First-principles data

We ran DFT (r2SCAN) on Y3InN (space group Pm-3m) and found that its least plasma energy over polarisations is 3.14 eV, its ratio of the second-greatest to the greatest of the three principal plasma energies is 1, its share of sunlight that a flat surface absorbs is 52 %, its transmittance of daylight through a film 10 nm thick is 24 %, its plasmonic quality −ε1/ε2 at 633 nm is 0.00 and its reflectance at 633 nm is 55 %.
We ran rev-vdW-DF2 on cesium nitrate (space group Pmmn) and found that its volume is 17 Å³ per atom. Measurements on CsNO3 (P31) find a volume of 17.70 Å³/atom (diffraction).
When ZnAlSbTe (space group Pmn2_1) (temperature: 300) is calculated with hybrid DFT (HSE06), the lattice thermal conductivity along c at 300 K by the Boltzmann equation in HSE06 is 13.55 W/(m K).
We ran r²SCAN+rVV10 on Nb5S2 (001) (space group I4/mmm) and found that its work function is 4.2 eV.
When TiVO3 (space group R3c) is calculated with r²SCAN+U, the volume is 10 Å³ per atom.
When Mg6AgIn3 (space group P2_1/m) is calculated with r²SCAN+rVV10, the volume is 21 Å³ per atom.
When In2AlSb3 (space group I-4m2) is calculated with Boltzmann equation in r²SCAN+rVV10, the share of the lattice thermal conductivity that is tunnelling between modes at 300 K by the Boltzmann equation in r2SCAN is 0.62 %, the ratio of the best direction's lattice thermal conductivity to the worst's at 300 K by the Boltzmann equation in r2SCAN is 1.70, the lattice thermal conductivity in its worst direction at 300 K by the Boltzmann equation in r2SCAN is 8.02 W/(m K), the mean width of the phonons, as a share of their frequency, in r2SCAN with dispersion forces at 300 K is 0.8 % and the mean lattice thermal conductivity at 300 K by the Boltzmann equation in r2SCAN is 11.76 W/(m K).
We ran an optimally tuned hybrid with spin-orbit coupling on Ba7W4O19 (space group C2/m) and found that its theoretical band gap is 4.8 eV.
We ran DFT (r2SCAN) on CsIrP (space group P4/nmm) and found that its magnetic moment is 0.0 μB per atom.
When V3Mn3Si2 (10-14) (space group R32) is calculated with DFT (r2SCAN), the surface energy is 2.1 J/m².
We ran PBE0 on cesium tetrafluoroaurate (space group Immm) and found that its formation energy is -1.8 eV per atom.
When 4H-lead iodide (space group P6_3mc) is calculated with HSE06+D3, the theoretical least direct gap is 2.82 eV, the theoretical band gap with spin-orbit coupling is 1.93 eV, the density is 6.33 g/cm³ and the energy above competing phases is -672 meV/atom. Experiment gives PbI2 (P-3m1) a density of 6.12 g/cm³. Experiment gives PbI2 (P63mc) a band gap of 2.46 eV (nanostructure, 6 nm, band-edge photoluminescence peak wavelength) and a band gap of 2.39 eV (film, differential reflectance).
We ran Boltzmann equation in r²SCAN on Y2ScN3 (space group P-3m1) and found that its share of the lattice thermal conductivity that is tunnelling between modes at 300 K by the Boltzmann equation in r2SCAN is 4.04 %, its ratio of the lattice thermal conductivity in r2SCAN at 300 K in the best direction to that in the worst is 1.08, its lattice thermal conductivity in r2SCAN at 300 K in the worst direction is 11.2 W/(m K), its mean width of the phonons, as a share of their frequency, in r2SCAN at 300 K is 2.1 % and its mean lattice thermal conductivity at 300 K by the Boltzmann equation in r2SCAN is 11.80 W/(m K).
We ran DFT (r2SCAN) on SrGa4O7 (space group C2/c) and found that its lattice thermal conductivity in its best direction at 300 K by the Boltzmann equation in r2SCAN is 6.41 W/(m K).
When AlGeTe3 (space group P-31m) is calculated with r²SCAN+rVV10, the lowest optical vibration at Γ is 61 cm⁻¹, the highest vibration at Γ, with the longitudinal shift is 301 cm⁻¹ and the static permittivity across the layers is 6.84.
We ran hybrid DFT (HSE06) on Pb4Hf3TiO12 (space group Pm) and found that its volume is 14 Å³ per atom.
We ran DFT (r2SCAN) on AgZnGa (space group P3m1) and found that its theoretical band gap is 0.0 eV.
When Gd6WO12 (space group R-3) is calculated with DFT (r2SCAN), the free path beyond which half of the heat is carried at 300 K by the Boltzmann equation in r2SCAN is 45.7 nm and the share of the heat-carrying phonons' scattering that is by four-phonon collisions at 300 K by the Boltzmann equation in r2SCAN is 8.0 %.
We ran hybrid DFT (HSE06) on CsAcNb2O7 (space group P4/mmm) and found that its lattice thermal conductivity in its best direction at 300 K by the Boltzmann equation in HSE06 is 4.01 W/(m K).
We ran AMSET without the carriers' screening of phonons (r²SCAN's bands fitted to HSE06's, with spin-orbit coupling) on Sr2BiScO6 (space group P21/c) and found that its mobility of electrons at 300 K by AMSET is 35 cm²/(V s), its peak power factor with electrons at 300 K by AMSET is 2.8 μW/(cm K²), its Seebeck coefficient with 10¹⁹ electrons per cm³ at 300 K by AMSET is -242 μV/K, its peak figure of merit with electrons at 300 K for an assumed lattice is 0.08, its mobility of electrons at 300 K by AMSET along the second-best axis is 36 cm²/(V s) and its rate at which polar phonons scatter electrons in the pure crystal at 300 K is 73.5 per ps.
We ran DFT (r2SCAN) on 4H-Ag (space group P63/mmc) and found that its resistivity at 300 K of a square wire 8 nm wide in r2SCAN, with any correction for spin-orbit coupling is 9.6 μΩ cm, its Drude lifetime of the electrons at 300 K is 29.7 fs, its phonon-limited resistivity at 77 K by Ziman's formula in r2SCAN, with any correction for spin-orbit coupling is 0.38 μΩ cm, its plasma energy in r2SCAN is 9.17 eV, its rise of the phonon-limited resistivity with temperature at 300 K in r2SCAN, with any correction for spin-orbit coupling is 0.348 % per K and its ratio of the highest to the lowest resistivity by direction in r2SCAN, with any correction for spin-orbit coupling is 1.03. In experiments on Ag (Fm-3m), the plasma energy is 9.2 eV (optical constants).
When SrAlGe (space group P-6m2) is calculated with DFT (r2SCAN), the volume is 25 Å³ per atom.
We ran MPB, on r²SCAN with the gap of HSE06 on Hf3TiSn4O12 (space group Pm) and found that its least pitch of two waveguides at 633 nm is 781 nm.
We ran r²SCAN+U on SrMgCrF7 (10-2) (space group P2_1/c) and found that its surface energy is 0.6 J/m².